In experiments on unstrained AuCu (P4/mmm), the volume is 14.39 Å³/atom (diffraction). AuCu I (+1.6% axial strain in the [110] direction) was studied in rev-vdW-DF2, where its mean atomic volume equals 14.8 Å³/atom.

Within DFT-PBEsol, SnIn2Se2Te2 (I-4m2) (remark: doubtful) is found to have a DOS near E_F (about ±0.2 eV) of 0.306 states/eV per atom.

Within r²SCAN+SOC, ZnCoSe2 (P-4m2) (remark: not the ground state) is found to have a DOS near E_F (about ±0.2 eV) of 0.100 states/eV per atom, a highest spin moment of any atom of 2.418 Bohr magnetons and a magnitude of the largest atomic orbital magnetic moment of 0.101 Bohr magnetons.

As measured, C8H12O4 (P-1) at ambient pressure has a volume of 8.83 Å³/atom (296 K, diffraction). C8H12O4 (P-1) (at 4 GPa) was studied in HSE06+D3(BJ), where its mean atomic volume equals 6.9 Å³/atom.

Cs2TeCl4Br2 (I4/mmm) was studied in DFT (LDA), where its effective mass of electrons equals 0.42 m₀.

Within WC, In3Al2P5 (R3m) (remark: doubtful: it includes the strain energy of another functional's geometry) is found to have a heat of formation of -0.34 eV per atom.

Within r²SCAN+D3(BJ), C6H8P2O4 (P2_1/c) is found to have a heat of formation of -0.38 eV per atom.

Fe6InSi (R-3m) (ferromagnetic order) was studied in RPA@PBEsol (remark: doubtful: it includes the strain energy of another functional's geometry), where its heat of formation equals 0.00 eV per atom.

ZnGd3O (R-3m) (fixed MgGd3O cell) was studied in DFT (r2SCAN), where its elastic constant C33 equals 104.6 GPa, its elastic constant C44 equals 42.29 GPa, its highest spin moment of any atom equals 7.121 Bohr magnetons, its ν_H equals 0.231, its polycrystalline P-wave velocity equals 3.732 km/s and its polycrystalline transverse sound velocity equals 2.208 km/s.

Fe2Ir2Co2GaSi (P-4m2) was studied in HSE03, where its DOS near E_F (about ±0.2 eV) equals 0.216 states/eV per atom, its spin polarization near the Fermi level equals 43.23 % and its highest spin moment of any atom equals 3.439 Bohr magnetons.

C2N2O6S2 (C2/c) was studied in rVV10 (remark: doubtful), where its harmonic average of the effective mass of holes over crystal directions equals 7.741 m₀.

Cs2TcF6 (P-3m1) (+1.5% shear, axes [1-100] and [0001]) was studied in DFT-PBEsol (remark: doubtful: the average over energy may be far from the value at the Fermi level itself, and can even change the other way), where its DOS near E_F (about ±0.2 eV) equals 1.816 states/eV per atom.

Within DFT (r2SCAN), RbSc5Te8 (C2/m) (+2% axial strain in the [100] direction) is found to have a ΔE vs. the undeformed cell of 1.729 meV per atom and a tension-positive uniaxial stress of 0.894 GPa.

Within PBEsol+SOC, SmInTe2 (R-3m) is found to have a net magnetic moment μ of 1.37 μB per atom.

Within SevenNet-l3i5 (machine-learned potential), Tl4S5Te (I4/m) is found to have a bulk modulus K of 34 GPa.

Cd2ScPd3 (P4/mmm) was studied in DFT-PBEsol, where its volumetric mass density equals 9.687 g/cm³, its ⟨d_NN⟩ equals 2.791 Å, its a-axis lattice constant equals 3.354 Å, its c-axis lattice parameter equals 8.974 Å and its mean bond length between the Cd site and its 14 nearest neighbours equals 2.991 Å.

As measured, C14H14N4O6 (P-1) at ambient pressure has a volume of 8.87 Å³/atom (100 K, diffraction). Within rVV10, C14H14N4O6 (P-1) (at 3 GPa) is found to have a mean atomic volume of 7.9 Å³/atom.

Within hybrid DFT (HSE06), C4H24Cl2N8NiO8S4 (P-1) (remark: doubtful) is found to have a harmonic average of the effective mass of holes over crystal directions of 4.736 m₀.

C7H4Br2O (P21) (on the lattice of C7H4Cl2O) was studied in HISS, where its computed band gap equals 3.82 eV.

Within DFT-PBEsol, Sb4Te3 (R-3m) (+3.6% shear strain between [11-20] and [0001]) is found to have a ΔE vs. the undeformed cell of 5.410 meV per atom and a τ of 1.559 GPa.

Within DFT-PBEsol, TmCuGe (P63mc) (+1.2% uniaxial strain along [11-20]) (remark: doubtful) is found to have a DOS near E_F (about ±0.2 eV) of 2.834 states/eV per atom and a ΔE vs. the undeformed cell of 1.172 meV per atom.

Within DFT-PBEsol, VIn3O6 (R3) (ferromagnetic order) is found to have a heat of formation of -1.78 eV per atom.

Within DFT (r2SCAN), CoNi3Sn2 (P-3m1) (-3.6% biaxial strain in the (0001) plane, other dimensions held) is found to have a ⟨d_NN⟩ of 2.453 Å, a shortest Sn–neighbor distance in the first coordination shell of 2.375 Å and a maximum first-shell bond length around tin of 2.768 Å.

Within DFT-PBEsol, Ga2Al3NAs4 (R3m) is found to have a mean atomic volume of 20.1 Å³/atom.

Within DFT-PBEsol, Mg2TaN3 (Cmce) is found to have a mean atomic volume of 12.5 Å³/atom.

Mn5Fe2Ni3 (P4/mmm) was studied in MEAM (force field), where its softest optical mode frequency at q = 0 (negative if unstable) equals 81.60 cm⁻¹.

CeRuSbO (P4/nmm) (fixed CeRuAsO cell) was studied in rev-vdW-DF2, where its net magnetic moment μ equals 0.14 μB per atom.

MnCoB2 (Pmc21) (at 2 GPa) was studied in DFT (LDA) (remark: doubtful), where its mean atomic volume equals 7.5 Å³/atom.

Within MACE-MPA-0 (machine-learned potential), Mo2Ir (Cmcm) is found to have a mean atomic volume of 15.2 Å³/atom.

Within LAK, Ga4Sb3N (Pm-3m) is found to have a mean atomic volume of 22.4 Å³/atom.

tungsten trisulfide (P-42_1m) was studied in DFT-PBEsol, where its heat of formation equals -0.02 eV per atom.

Within r²SCAN+SOC, Cd4S3 (R-3m) (remark: doubtful: it includes the strain energy of another functional's geometry) is found to have a heat of formation of -0.54 eV per atom.